First-principles data

r2SCAN meta-GGA predicts that HfV2Ga4 in I4/mmm has a DOS near EF (about ±0.4 eV) of 0.425 states/eV per atom.

rMS-RPBEl predicts that a neutral Se antisite on the Au site (SeAu) in K3AuSe2 in R-3c (24 atoms/cell) has a net spin magnetisation per cell of 1.001 μB and a largest local spin magnetic moment μ_spin of 0.214 μB.

DFT-LDA predicts that MgIn5Se8 in I-4m2 has a DOS near EF (about ±0.4 eV) of 0.215 states/eV per atom.

In the lab, undoped GeO2 (rutile, P42/mnm) shows a band gap of 4.68 eV (10 K, optical absorption). DD-r2SCANH gives Sc on the Ge site (ScGe) in cristobalite-type GeO2 in P4_12_12 (1/8 substitution) (remark: doubtful) a calculated maximum gap around the Fermi energy of 4.105 eV.

HSEsol gives the (10-10) surface of HfIrIn in P-62m (15.5 Å film) a calculated energy band gap of 0.00 eV.

r2SCAN+D3(BJ) gives a neutral Sb antisite on the Bi site (SbBi) in Cs4Cu2SbBi in Amm2 (32 atoms/cell) a calculated maximum gap around the Fermi energy of 1.437 eV and a calculated energy gap between occupied and unoccupied states of 1.437 eV.

r2SCAN meta-GGA gives a neutral O vacancy (VO) (site 2 of 2) in Pb2CoTeO6 in C2/m (30 atoms/cell) a net spin magnetisation per cell of 9 μB and a largest local spin magnetic moment μ_spin of 2.605 μB.

MS-PBEl gives Ta on the Zr site (TaZr) (site 2 of 3) in ordered Zr0.75Ti0.25Sb0.5As0.5 in P3m1 (1/12 substitution) an energy of substitution of 1.98 eV.

r2SCAN meta-GGA predicts that SnGe14C in P3m1 has a DOS near EF (about ±0.4 eV) of 0.072 states/eV per atom.

HSE06 hybrid DFT predicts that a neutral N vacancy (VN) (next to 5 Sc and 1 Y) in YSc6InN8 in C2/m (32 atoms/cell) has a calculated maximum gap around the Fermi energy of 0.797 eV and a calculated energy gap between occupied and unoccupied states of 0.000 eV.

Measurements on WS2 (P63/mmc) find a = 3.18 Å (tungstenite) and a density of 7.5 g/cm³ (hexagonal, 298 K). r2SCAN+rVV10 gives tungstenite (WS2) in P6_3/mmc an a-axis lattice constant of 3.170 Å, a c of 12.49 Å, a theoretical density of 7.576 g cm⁻³, an average distance from each atom to its closest neighbor of 2.407 Å and an average bond length from S to its 3 closest atoms of 2.407 Å.

GGA-PBEsol gives a neutral Rh vacancy (VRh) (next to 4 Hf, 1 Mg and 3 Zn) in ordered Mg0.5Zn0.5HfRh2 in R-3m (32 atoms/cell) a DOS near EF (about ±0.4 eV) of 0.369 states/eV per atom.

DFT-LDA gives Mo on the W site (MoW) in NbWMn4 in F-43m (1/4 substitution) a DOS near EF (about ±0.4 eV) of 1.423 states/eV per atom and a largest local spin magnetic moment μ_spin of 0.005 μB.

HSE06 hybrid DFT gives a neutral Pd antisite on the Zn site (PdZn) (site 1 of 5) in Ca2PdZn7 in P-4m2 (30 atoms/cell) (remark: doubtful) a DOS near EF (about ±0.4 eV) of 0.332 states/eV per atom.

GGA-PBEsol predicts that Co3Ga2Al in P4/mmm has a lowest zone-centre optic mode frequency (negative when imaginary) of 135.0 cm⁻¹.

GGA-PBEsol gives Sc2NbZn in P4/mmm a lowest zone-centre optic mode frequency (negative when imaginary) of 119.0 cm⁻¹.

GGA-PBEsol predicts that a neutral Ni vacancy (VNi) (site 1 of 3) in Mg2LaNi9 in R-3m (36 atoms/cell) has a DOS near EF (about ±0.4 eV) of 1.110 states/eV per atom, a spin polarisation of the electronic states near the Fermi level of -16.20 %, a net spin magnetisation per cell of 4.532 μB and a largest local spin magnetic moment μ_spin of 0.245 μB.

GGA-PBEsol predicts that a neutral Mg vacancy (VMg) (next to 6 Mg and 6 Sc) in Mg5Sc4 in I4/mmm (27-atom cell, Sc-rich growth conditions) has a defect formation enthalpy ΔHf of 1.50 eV.

WC predicts that the (110) surface of MgTi2Mo in P4/mmm (4.5 Å thick film) has a DOS near EF (about ±0.2 eV) of 1.129 states/eV per atom.

WC predicts that the (110) surface of LaYRuCu in F-43m (7.3 Å thick film) has a DOS near EF (about ±0.2 eV) of 0.751 states/eV per atom.

HSE06+D3(BJ) gives Ta11CdSe24 in P31m a DOS near EF (about ±0.4 eV) of 0.469 states/eV per atom.

r2SCAN meta-GGA gives Ti on the Si site (TiSi) in Y5Si3 in P6_3/mcm (1/12 substitution) a DOS near EF (about ±0.4 eV) of 0.587 states/eV per atom, a spin polarisation of the electronic states near the Fermi level of -0.59 % and a net spin magnetisation per cell of 6.25 μB.

HSE12s gives BaIr in P6_3/mmc a calculated energy band gap of 0.00 eV.

rMS-RPBEl gives a neutral Zn interstitial (Zn(i)) in Sr4PdZn3 in Pmm2 (supercell size: 32 atoms, reference: pure elements) (remark: doubtful: it includes the strain energy of another functional's geometry) a defect formation enthalpy ΔHf of 0.91 eV.